Formula	Symmetry	Method	Remark	Result	experiment
AlBaHSi	P3̄m1	DFT (r2SCAN)	-	formation enthalpy -0.5 eV per atom	-
Se	C2/m	r2SCAN+D3	-	V/N 26 Å^3/atom	Se (P21/c): volume = 30.28 Å³/atom (diffraction)
BeCN₂	R3m	DFT (r2SCAN)	-	optical dielectric constant 3.50	-
cubic perovskite F₃NiTl	Pm3̄m	DFT (r2SCAN)	-	ferromagnetic stabilization energy at fixed geometry -96.3 meV per magnetic atom; Δ(E_↑↓ − E_↑↑) per 1% increase in cell volume 2.84 meV per magnetic atom; relative volume difference between parallel and antiparallel spin alignments (parallel minus antiparallel) 0.71 %; FM/AFM ratio of local magnetic moment magnitudes 1.03; proportion of the energy gain from antiparallel spin ordering removed by expanding the cell volume by 1% 2.9 %; energy difference EFM − E_AFM at the same geometry 96 meV per magnetic atom	-
Nd2NiRuO6	P21/c	r2SCAN+U	4f levels left out	theoretical energy gap 0.7 eV	-
Co₂O₆Te	P312	r2SCAN+U	-	theoretical direct gap Eg^dir 0.72 eV	-
Au₃KS₂	P3̄m1	r2SCAN+rVV10	-	formation enthalpy -0.4 eV per atom	-
O₄PaY	I4₁/amd	hybrid DFT (HSE06)	-	theoretical direct gap Eg^dir 4.75 eV	-